DFT results

| crystal | space group | system | method | remark | result | measured |
|---|---|---|---|---|---|---|
| ordered PbS0.2Te0.8 | I4/mmm, no. 139 | ε_[100] = +1.5%, uniaxial | GFN1-xTB (tight binding) | - | strain-induced change in total energy 0.505 meV per atom; uniaxial stress σ (positive in tension) 0.456 GPa | - |
| V2NbTaO10 | Pm, no. 6 | - | r2SCAN+D3(BJ)-ATM | doubtful: it includes the strain energy of another functional's geometry | formation energy per atom -2.70 eV/atom | - |
| FeCo3 | C2/m, no. 12 | +2.4% (001) biaxial strain, out-of-plane dimension fixed | PBEsol | doubtful | strain-induced change in total energy 17.54 meV per atom | - |
| HfSi2O6 | C222, no. 21 | sheared by +1.2% between the [100] and [001] axes | PBE | doubtful | harmonic average of the effective mass of holes over crystal directions 1.998 m_e | - |
| NaCs2Cl3 | P-3m1, no. 164 | - | LAK | - | formation energy per atom -2.20 eV/atom | - |
| ScInN2 | P4/mmm | +0.75% uniaxial strain along [001] | PBEsol | - | unit-cell parameter a 3.207 Å; c-axis lattice parameter 4.635 Å; ρ_calc 6.541 g/cm3; mean NN distance 2.268 Å; shortest In nearest-neighbour distance 2.268 Å; longest In–neighbour distance in the first coordination sphere 2.317 Å | - |
| K3SbS3 | R3c, no. 161 | - | PET-OMAD-S (machine-learned potential) | - | average volume per atom 28.9 Å³/atom | - |
| Ag5PdSn2 | Pmm2 | - | r2SCAN+rVV10 | doubtful: it includes the strain energy of another functional's geometry | formation energy per atom -0.07 eV/atom | - |
| AlGa2AsSb2 | Imm2, no. 44 | under biaxial strain of -3% in the (001) plane | PBE | - | theoretical direct band gap 0.157 eV | - |
| Au2S | Pn-3m, no. 224 | - | PBEsol | - | ρ_calc 9.642 g/cm3 | density 11 g/cm³ (cubic, 298 K) |
| hexagonal La2O3 | P-3m1, no. 164 | ε_[1-100] = -1%, uniaxial | PET-MAD-S 1.6 (machine-learned potential) | - | average volume per atom 16.3 Å³/atom | unstrained La2O3 (Ia-3): volume 18.62 Å³/atom (diffraction) |
| orthorhombic ZnGeN2 | - | - | PBE | - | average volume per atom 11.7 Å³/atom | volume 11.40 Å³/atom (diffraction) |